Computed values

[CHGNet 0.3.0 (machine-learned potential)] Zr2Si in I4/mcm, tetragonal, -1.2% axial strain in the [110] direction: average volume per atom = 19.6 Å^3/atom; vs experiment: unstrained Zr2Si (I4/mcm): volume 19.39 Å³/atom (diffraction)
[r2SCAN meta-GGA] orthorhombic AgCNS in Pnnm: mh* (harmonic average over directions) = 0.975 m_e, median optical excitation energy = 6.645 eV
[r2SCAN meta-GGA] Mg2Zn4Se5Te in Cm, monoclinic, (100) plane strained biaxially by +1%: mh* (harmonic average over directions) = 0.384 m_e, elastic strain energy = 1.557 meV/atom, mean biaxial stress (tension positive) = 1.069 GPa
[HSE06 hybrid DFT] Fe6In2SnPb3 in Imm2, orthorhombic (remark: not the ground state): density of states within about 0.4 eV of the Fermi energy = 0.344 states/eV per atom, spin polarization near the Fermi level = -13.99 %, largest single-site spin moment (m_max) = 3.007 Bohr magnetons
[mBEEF] Mg2CdHg4Te7 in R3m, rhombohedral (remark: doubtful: the gap is so narrow that the bands may be crossed or inverted): theoretical electronic band gap = 0.02 eV
[TPSSh] InGaAlSb3 in Cm, monoclinic, -3% axial strain in the [001] direction (remark: doubtful: the k-mesh, or the interpolation on it, may be too coarse): theoretical electronic band gap = 0.88 eV
[DFT-LDA] Fe2Mo in P63/mmc: magnetic moment per atom = 0.39 μB/atom
[r2SCAN meta-GGA] Fe4Ni5Pt in Amm2, orthorhombic: density of states within about 0.2 eV of the Fermi energy = 0.614 states/eV per atom, spin polarization near the Fermi level = -51.77 %, largest single-site spin moment (m_max) = 3.039 Bohr magnetons
[r2SCAN meta-GGA] Ru7Co in Fm-3m, cubic, (001) plane strained biaxially by -1.6%: average volume per atom = 12.9 Å^3/atom
[DFT (PBEsol)] ScSCl in Pmmn, orthorhombic: theoretical electronic band gap = 1.93 eV
[r²SCAN+D3(BJ)] C2H5N3O3 in Cc: average volume per atom = 8.1 Å^3/atom; vs experiment: volume 8.42 Å³/atom (77 K, diffraction)
[OFR2] Co2NiAg3 in P3m1, trigonal, (0001) plane strained biaxially by +1%: magnetic moment per atom = 0.70 μB/atom
[r2SCAN meta-GGA] CaSi2 in P4332 (remark: without LO-TO splitting): top zone-centre optical mode = 457 cm-1; vs experiment: CaSi2 (layered Zintl phase, R-3m): highest zone-centre phonon 415 cm⁻¹ (powder, Raman spectroscopy)
[OFR2] CaY3Al8 in R3m, rhombohedral (remark: doubtful: it includes the strain energy of another functional's geometry): formation energy = -0.51 eV per atom
[N12] Ca4Zr3O10 in I4/mmm: theoretical electronic band gap = 3.21 eV
[DFT (PBEsol)] Nb2SeS in Cm, -2% biaxial strain in the (001) plane: average volume per atom = 15.9 Å^3/atom
[optB88-vdW] Pd3Sn4 in R-3m, rhombohedral: density of states within about 0.2 eV of the Fermi energy = 0.380 states/eV per atom
[HSE06+D3(BJ)] CF2OS in P2_1/c, monoclinic: minimum optical phonon frequency ω_min at the Γ point (imaginary modes negative) = 25.85 cm-1
[DFT (PBEsol)] RuCoNiAl3 in P-3m1, trigonal, P-3m1 chemical order, 0% hetero-pairs: formation energy = -0.65 eV per atom
[r²SCAN+D3(BJ)] C16H11ClO in P1: formation energy = -0.11 eV per atom
[DFT (PBEsol)] Cu2SnTe3 in Cmc2_1, orthorhombic: density of states within about 0.4 eV of the Fermi energy = 0.333 states/eV per atom
[PET-OMat-S (machine-learned potential)] Fe2As2TeSe in P-1: formation energy = -0.28 eV per atom
[SevenNet-l3i5+D3(BJ) (machine-learned potential)] C2H10BN in P2_1/c, monoclinic: average volume per atom = 8.1 Å^3/atom
[BEEF-vdW] C10H6O6 in C2/c, monoclinic, 3 GPa: theoretical electronic band gap = 2.29 eV